Calculated properties

Q: What does SevenNet-l3i5 (machine-learned potential) give for a free-standing 2D crystal of MoWS₄ (strained +1% along both in-plane axes)?
A: The energy relative to the unstrained cell is 2.971 meV/atom and the mean in-plane stress, positive in tension is 1.588 N/m.

Q: What does rev-vdW-DF2 give for LaRbS₂ (space group R3̄m) (biaxially strained by +2.4% in the (101̄0) plane)?
A: The computed smallest direct gap is 2.772 eV.

Task: estimate the r2SCAN result for Li₂CaSi₂ (space group I4/mmm) (pressure: 6 GPa).
Answer: density of states within about 0.2 eV of the Fermi level 0.252 states/eV per atom

Q: What does PET-OMAD-S (machine-learned potential) give for PbGe (space group F-43m) (at 4.5 GPa)?
A: The enthalpy relative to the NiAs type structure is 114.1 meV/atom.

Task: estimate the GW (G0W0@PBE) result for AlGaIn₂N₄ (space group Cm) ([100] axis strained uniaxially by +1.5%).
Answer: computed smallest direct gap 1.190 eV

Task: estimate the r2SCAN result for vacancy-ordered double perovskite cesium hexachlorostannate (space group Fm3̄m) (remark: doubtful).
Answer: hole mass (harmonic mean over directions) 1.902 m_e

Task: estimate the LDA result for cristobalite-type boron arsenate.
Answer: volume 11.0 Å³ per atom
In experiments on BAsO4 (I-4), the volume is 11.26 Å³/atom (diffraction).

Task: estimate the HSE06@PBE result for Ge3Sn3N8 (space group R3).
Answer: computed smallest direct gap 1.829 eV

Q: What does PET-MAD-S 1.6 (machine-learned potential) give for CdHg3Zn2S6 (space group P3m1)?
A: The formation energy is -0.56 eV per atom.

Q: What does PBE give for HfPbO4 (space group P-4m2)?
A: The formation energy is -2.14 eV per atom.

Q: What does LDA give for MoVS3Te (space group P3m1) (+1.2% biaxial strain in the (0001) plane)?
A: The magnetic moment is 0.02 μB per atom.

Task: estimate the PBEsol result for Si₃Ge₅ (space group P4̄3m).
Answer: volume 21.8 Å³ per atom